First-principles data

At the HSE06 level, monoclinic NbO9Sr3V2 in P2 shows a calculated bandgap energy of 1.72 eV. According to HSE06, SrCu4As2 in R-3m has a calculated bandgap energy of 0.00 eV. According to r²SCAN, L12 MnPd3 in Pm-3m has a calculated bandgap energy of 0.00 eV. At the HSE06 level, NaRu2O4 in Pnma shows a calculated bandgap energy of 0.00 eV. At the HSE06 level, BaZr(AsO4)2 in P-3 shows a calculated bandgap energy of 6.07 eV. According to HSE06, monoclinic AsGe2S2 in C2/m has a calculated bandgap energy of 0.00 eV. According to HSE06, orthorhombic FeSi2Y2 in Immm has a calculated bandgap energy of 0.00 eV. According to HSE06, cubic F12LiRb4Zn3 in Im-3m has a calculated bandgap energy of 0.00 eV. In experiments on RbGeCl3 (P21/m), the optical gap is 3.9 eV (powder, UV-visible absorption edge). At the HSE06 level, monoclinic rubidium germanium chloride in P21/m shows a calculated bandgap energy of 4.62 eV. At the HSE06 level, monoclinic AcSSe in P21/c shows a calculated bandgap energy of 0.75 eV. According to HSE06, monoclinic Al2Na3ScSe6 in C2/m has a calculated bandgap energy of 2.48 eV. At the HSE06 level, rhombohedral O4SeTl in R-3 shows a calculated bandgap energy of 3.14 eV. At the HSE06 level, monoclinic F6HPt in C2/m shows a calculated bandgap energy of 2.09 eV. At the HSE06 level, BaAuF in Cmcm shows a calculated bandgap energy of 0.00 eV. At the r²SCAN level, orthorhombic AlB4Cr in Immm shows a calculated bandgap energy of 0.00 eV. At the GW (G₀W₀@r²SCAN) level, LaB3O6 in C2/c shows a calculated bandgap energy of 8.83 eV.